formula; space group; case; functional; remark; result; lab value
SrZrO3; Pm-3m; at 5 GPa; DFT (r2SCAN); -; atomic volume 13.9 Å³ per atom; SrZrO3 (Pnma) at ambient pressure: volume = 13.79 Å³/atom (diffraction)
CaMgOS; #160; -; revTPSS; -; hole conductivity effective mass (directional harmonic mean) 0.591 m₀; -
TaVC; #164; -; MACE-MPA-0 (machine-learned potential); -; lowest Γ-point phonon frequency excluding acoustic modes (imaginary reported as negative) 78.66 cm⁻¹; -
ordered GeS0.5Se0.5; -; sheet; r2SCAN+rVV10; -; ionization potential (IP) 4.43 eV; -
Ba2ZrSnO6; #225; under 6 GPa; DFT-PBEsol; -; lowest Γ-point phonon frequency excluding acoustic modes (imaginary reported as negative) 48.96 cm⁻¹; -
ordered W0.5Mo0.5O3; #63; Cmcm ordered phase, 100% dissimilar pairs; DFT-PBE; doubtful: the cells may differ in a second way, such as a distortion that only some of them made, so their differences needn't come from the stated change; computed band gap 0.32 eV; -
Mg2GeSiN4; Pc; -; DFT (LDA); -; lowest Γ-point phonon frequency excluding acoustic modes (imaginary reported as negative) 183.7 cm⁻¹; -
Na3Li2Cl5; C2/m; -; DFT-PBE; -; atomic volume 20.7 Å³ per atom; -
LaFeO3; #62; +2.25% (010) biaxial strain, out-of-plane dimension fixed; DFT-PBEsol; doubtful; total energy per atom referenced to zero strain 12.65 meV atom⁻¹; -
cubic MgZrF6; -; under 20 GPa; GLLB-SC; -; computed minimum vertical band gap 12.06 eV; -
HfZrN2F2; #115; -; revPBE; -; atomic volume 11.9 Å³ per atom; -
2H-WSe2; -; -; DFT (LDA); -; atomic volume 19.5 Å³ per atom; volume = 20.26 Å³/atom (diffraction)
CsRbYTlCl6; F-43m; -; DFT-PBEsol; without LO-TO splitting; highest optical phonon frequency at Γ 288 cm⁻¹; -
PdCu5Sn2; #25; -; DFT-PBE; -; density of states within about 0.2 eV of the Fermi energy 0.306 states/eV per atom; -
Sr2ZrSnO6; #83; -1% isotropic strain within the (001) plane; rigid-ion Morse (force field); -; atomic volume 13.6 Å³ per atom; -
Ta2Cr3NbC6; #47; -; RPBE; -; magnetic moment per atom 0.52 μ_B/atom; -
GeSc2Se4; -; sheet, biaxial strain ε∥ = +1.5%; DFT (r2SCAN); doubtful; ionization potential (IP) 5.12 eV; -
4H-CdI2; -; -; PBE+D3(BJ); -; computed minimum vertical band gap 2.301 eV; smallest direct gap = 3.8 eV (at an unstated temperature, by optical reflectivity, on a single crystal)
SrCuP; P63/mmc; -; SevenNet-l3i5 (machine-learned potential); -; atomic volume 21.0 Å³ per atom; -
ordered Ge0.75Si0.25O2; #5; -0.8% isotropic strain within the (010) plane; PET-MAD-S 1.6+D3(BJ) (machine-learned potential); -; atomic volume 13.9 Å³ per atom; -
Au5Pd3Sn8; P-3m1; -0.75% biaxial strain in the (0001) plane; DFT-PBEsol; -; atomic volume 21.1 Å³ per atom; -
PbGe5C2; #156; under 16 GPa; rVV10; doubtful: the k-mesh, or the interpolation on it, may be too coarse; density of states within about 0.2 eV of the Fermi energy 0.255 states/eV per atom; -
PbSb2O6; P-31m; +1% biaxial strain in the (11-20) plane; DFT-PBE; -; "cell length a 5.398 Å; cell parameter along the c axis 5.523 Å; crystal density 6.572 g/cm^3; mean nearest-neighbour (NN) spacing 2.083 Å; shortest Sb–neighbor distance in the first coordination shell 2.015 Å; longest Sb bond length in the first coordination shell 2.024 Å"; unstrained PbSb2O6 (hexagonal, P-31m): a = 5.298, c = 5.375 Å (X-ray diffraction)
H2O; #102; ε_[001] = +3.6%, uniaxial; rev-vdW-DF2; -; computed band gap 5.39 eV; unstrained H2O (ice, P63/mmc): optical gap = 7.4 eV (ultraviolet absorption edge)
NaGaSeTe; #187; -; PBE+D3(BJ); doubtful; atomic volume 29.5 Å³ per atom; -
Mg2CdZn2S5; #44; -; DFT (r2SCAN); -; "crystal density 3.430 g/cm^3; mean nearest-neighbour (NN) spacing 2.406 Å; cell length a 3.941 Å; b 3.944 Å; cell parameter along the c axis 28.16 Å; average of the 4 shortest interatomic distances from the S site 2.424 Å"; -
Eu2SmRu6Sn5; #71; -; PBE+U; -; ΔHf -0.21 eV per atom; -
Ta5CrC6; #12; -; DFT-PBEsol; -; average of the 6 shortest interatomic distances from the Cr site 2.165 Å; -
HfNb2VC4; #160; -1% isotropic strain within the (0001) plane; rev-vdW-DF2; -; "density of states within about 0.2 eV of the Fermi energy 0.394 states/eV per atom; total energy per atom referenced to zero strain 3.852 meV atom⁻¹; average of the two in-plane principal stresses (tension taken as positive) -5.903 GPa"; -
vacancy-ordered double perovskite Cs2SnCl6; Fm-3m; +1.5% biaxial strain in the (001) plane; DFT-PBEsol; -; atomic volume 31.3 Å³ per atom; unstrained Cs2SnCl6 (Fm-3m): volume = 30.77 Å³/atom (diffraction)
AlNO4; #154; -; SevenNet-l3i5+D3(BJ) (machine-learned potential); -; K0 74 GPa; -
In7BAs8; #25; -; PET-OMAD-S (machine-learned potential); -; ΔHf -0.07 eV per atom; -